BaIr4In6 [I-42m], (100) surface, 10.5 Å film
functional: HSE06 hybrid DFT
calculated band gap: 0.00 eV

Nb8In [I4/mmm], (110) facet, 13.9 Å thick layer
functional: HSE06 hybrid DFT
calculated band gap: 0.00 eV

IrSbTe [P213]
functional: vdW-DF-cx
calculated band gap: 0.67 eV

Pb3CdTe4 [R-3m], (11-20) facet, 4.5 Å thick layer
functional: HSE06 hybrid DFT
calculated band gap: 1.71 eV

InGaSe3 [P21/m], freestanding sheet, 2-layer
functional: HSE12
calculated band gap: 2.22 eV

AgGe2P3 [Cc]
functional: r2SCAN0
remark: doubtful
calculated band gap: 1.10 eV

BaAgBi [P4/nmm]
functional: HSE06 hybrid DFT
calculated band gap: 0.00 eV

FeAlGe [P4/nmm], (001) surface, 16.4 Å film
functional: HISS
calculated band gap: 0.00 eV

SrScP, thin film exposing the (100) face, film thickness ~10 Å, plane indexed on the ordered lattice, Sn replacing the outermost Sc atoms
functional: r2SCAN meta-GGA
calculated band gap: 0.00 eV

V4Cr5 [I4/mmm], (110) surface, 6.1 Å film
functional: DFT-LDA
calculated band gap: 0.00 eV

Cu2SnS3 [Cmc21]
functional: HSE06 hybrid DFT
calculated band gap: 0.77 eV

Sr2Pt2SiGe5 [Amm2]
functional: vdW-DF-C09
calculated band gap: 0.00 eV

SrYAu2Zn2 [P-3m1], (11-20) facet, 9.1 Å thick layer
functional: GGA-PBEsol
calculated band gap: 0.00 eV

AgCuS6 [C2/m], sheet, 2 layers
functional: HISS
calculated band gap: 0.00 eV

Ti2VPd [Ama2]
functional: HSE12s
calculated band gap: 0.00 eV

ordered Mg0.5Hg0.5Se [I-42d], (110) facet, 8.5 Å thick layer
functional: TASK
calculated band gap: 2.54 eV

Zr2AuGe2 [P4/mbm], (100) facet, 6.8 Å thick layer
functional: HSE06 hybrid DFT
calculated band gap: 0.00 eV

Ti3Ir [Immm]
functional: r2SCAN meta-GGA
calculated band gap: 0.00 eV
experiment: Ti3Ir (A15, Pm-3n): band gap 0 eV (a metal, no gap)

LaCoBN [P4/nmm], (100) surface, 9.2 Å film
functional: HSE06 hybrid DFT
calculated band gap: 0.00 eV

Ti6Co7 [R-3m], (10-11) facet, 4.0 Å thick layer
functional: PBEsol+DMFT
calculated band gap: 0.00 eV

AgCuS [Pnma]
functional: HSE06 hybrid DFT
remark: doubtful
calculated band gap: 1.20 eV
experiment: AgCuS (room-temperature orthorhombic (beta), Cmc21): band gap 0.9 eV (optical diffuse reflectance)

Al3B3N3SbP2 [P31m]
functional: DD-RSH-CAM
calculated band gap: 1.20 eV

palmierite-type Sr3V2O8
functional: HSE06 hybrid DFT
calculated band gap: 5.37 eV
experiment: optical gap 3.75 eV (powder, diffuse reflectance edge)

VMoTaO6 [P-421m], (001) facet, 17.1 Å thick layer
functional: HSE12
remark: doubtful
calculated band gap: 0.71 eV